At the r²SCAN level, La₃YNi₄ (space group Pmm2) shows a volume of 22.0 Å³ per atom.
According to r²SCAN, Na₅YMo₄O₁₆ (space group I4₁/a) has a volume of 14.1 Å³ per atom. In the lab, Na5YMo4O16 (I41/a) shows a volume of 14.23 Å³/atom (293 K, diffraction).
At the r²SCAN level, La₂AgAl₃ (space group Cm) shows a volume of 24.0 Å³ per atom.
According to r²SCAN, Mg15Fe (space group P-6m2) has a volume of 21.6 Å³ per atom.
At the r²SCAN level, Ba₅InGa₅ (space group P6̄m2) shows a volume of 32.4 Å³ per atom.
At the r²SCAN level, GdYZn₂As₂O₂ (space group P4mm) shows a volume of 17.4 Å³ per atom.
According to r²SCAN, Ni₃Sb₂ (space group Ibam) has a volume of 15.7 Å³ per atom.
At the r2SCAN+U level, SrCa₇Mn₈O₂₃ (space group Pm) shows a volume of 10.9 Å³ per atom.
At the r2SCAN+rVV10 level, Sr₂Rh₃PtBi₄ (space group P4̄m2) shows a volume of 24.1 Å³ per atom.
At the r²SCAN level, Sr₂MgCuZn₂ (space group Ibam) shows a volume of 26.2 Å³ per atom.
According to r²SCAN, NaLaOsH₆ (space group F4̄3m) has a volume of 10.9 Å³ per atom.
According to r2SCAN+U, CoFe₂(PO₄)₃ (space group R3̄c) has a volume of 11.8 Å³ per atom.
According to r2SCAN+rVV10, Cs₃Cd₂Br₂Cl₅ (space group I4/mmm) has a volume of 31.9 Å³ per atom.
According to r2SCAN+U, MnIrO₄ (space group Cmmm) has a volume of 10.2 Å³ per atom.
According to r²SCAN, BaIn2GaGe (space group Imm2) has a volume of 26.9 Å³ per atom.
According to r2SCAN+U+rVV10, RbCaMnI5 (space group C2/c) has a volume of 43.5 Å³ per atom.
According to r²SCAN, YPdCu₄ (space group P6̄m2) has a volume of 15.2 Å³ per atom.
According to r2SCAN+rVV10, NaSCN·2H2O (space group C2/c) has a volume of 11.9 Å³ per atom. When it is measured, the volume is 12.47 Å³/atom (diffraction).
According to r²SCAN, Ca2Ni3Sn5 (space group Cmc21) has a volume of 20.2 Å³ per atom.
According to r²SCAN, V₆WAl₂ (space group P3̄1m) has a volume of 14.1 Å³ per atom.
At the r²SCAN level, CeYS₃ (space group Pnma) shows a volume of 23.0 Å³ per atom.
At the r²SCAN level, HfRh3 (space group Pm-3m) shows a volume of 15.0 Å³ per atom. Experiment gives it a volume of 14.96 Å³/atom (diffraction).
According to r²SCAN, RhCuAgZn (space group F4̄3m) has a volume of 13.8 Å³ per atom.
At the r²SCAN level, MnIr₂ (space group Pnma) shows a volume of 13.8 Å³ per atom.
At the r²SCAN level, Ni₉Ga₂As (space group P4/mmm) shows a volume of 11.1 Å³ per atom.
At the r2SCAN+rVV10 level, TlCuRhBr₆ (space group C2) shows a volume of 29.2 Å³ per atom.
At the r²SCAN level, ordered Hf₀.₅Zr₀.₅Ta₂ (space group F4̄3m) shows a volume of 20.1 Å³ per atom.
According to r²SCAN, RhIr2Ga6 (space group P-3m1) has a volume of 16.8 Å³ per atom.
At the r²SCAN level, Mg₃RhZn₈ (space group R3m) shows a volume of 15.0 Å³ per atom.
At the r²SCAN level, V₃Ni₄Ga₂ (space group P3̄m1) shows a volume of 12.1 Å³ per atom.
At the r²SCAN level, Cd₃(AsO₄)₂ (space group P2₁/c) shows a volume of 14.1 Å³ per atom. In the lab, it shows a volume of 13.91 Å³/atom (diffraction).
At the r²SCAN level, Zr₃GeP (space group Cmcm) shows a volume of 20.1 Å³ per atom.